First-principles data

## yttrium chromium silicide (YCrSi) in P4/nmm
DFT (PBEsol) results
remark: not the ground state; doubtful; without LO-TO splitting
maximum zone-center phonon frequency (no LO-TO splitting): 384 cm⁻¹

## B3PAsSb in P3m1
DFT (PBEsol) results
remark: without LO-TO splitting
maximum zone-center phonon frequency (no LO-TO splitting): 778 cm⁻¹

## Pd6InSb in P-6m2
PET-OMat-S (machine-learned potential) results
remark: without LO-TO splitting
maximum zone-center phonon frequency (no LO-TO splitting): 199 cm⁻¹

## LiCu2VSe3S in Cm
PET-OMat-S (machine-learned potential) results
volume per atom: 23 Å³ per atom

## scandium aluminum nitride (ScAl₂N₃) in Imm2
DFT (PBEsol) results
transverse sound velocity vt of the polycrystalline aggregate: 4.659 km s⁻¹
elastic Debye temperature θD: 685.4 K

## Al5Bi3Se3 in Pmm2
SevenNet-l3i5 (machine-learned potential) results
elastic Debye temperature θD: 158.1 K

## barium copper selenide (BaCu₂Se₂) in P-3m1, constrained to the SrCu₂Se₂ lattice
r2SCAN meta-GGA results
wavenumber of the lowest-lying optical phonon at the Brillouin zone centre (negative if imaginary): 48.42 cm⁻¹

## Mg-Ti-Cu-Zn compound MgTiCuZn in F-43m
PET-MAD-S 1.6 (machine-learned potential) results
formation enthalpy: -0.1 eV atom⁻¹

## Ta-Ti-Ir compound Ta₂Ti₃Ir in R-3m
HSE06 hybrid DFT results
wavenumber of the lowest-lying optical phonon at the Brillouin zone centre (negative if imaginary): 95.65 cm⁻¹

## n = 2 Ruddlesden–Popper Sr₃Ti₂O₇, (001) in-plane biaxial strain of +1.6%
MACE-MPA-0 (machine-learned potential) results
volume per atom: 14 Å³ per atom
lab value: unstrained Sr3Ti2O7 (I4/mmm): volume 12.92 Å³/atom (diffraction)

## chalcopyrite silver gallium ditelluride, (110) in-plane biaxial strain of -3%
DFT (PBEsol) results
volume per atom: 29 Å³ per atom
lab value: unstrained AgGaTe2 (I-42d): volume 29.51 Å³/atom (diffraction)

## Ba2CuO3 in Immm, -0.5% uniaxial strain along [001]
r2SCAN+rVV10 results
volume per atom: 17 Å³ per atom

## Zr-Ti-Ag-Au compound Zr₆Ti₄AgAu in I4/mmm
DFT (PBEsol) results
formation enthalpy: -0.1 eV atom⁻¹

## magnesium beryllium zinc selenide (MgBeZn₂Se₄) in R3m
DFT (PBEsol) results
volume per atom: 22 Å³ per atom

## ZrRuFeSn in F-43m
MACE-MPA-0 (machine-learned potential) results
volume per atom: 16 Å³ per atom

## Mg3Zn2Se5 in I-4m2, +1% uniaxial strain along [110]
MACE-MPA-0 (machine-learned potential) results
volume per atom: 26 Å³ per atom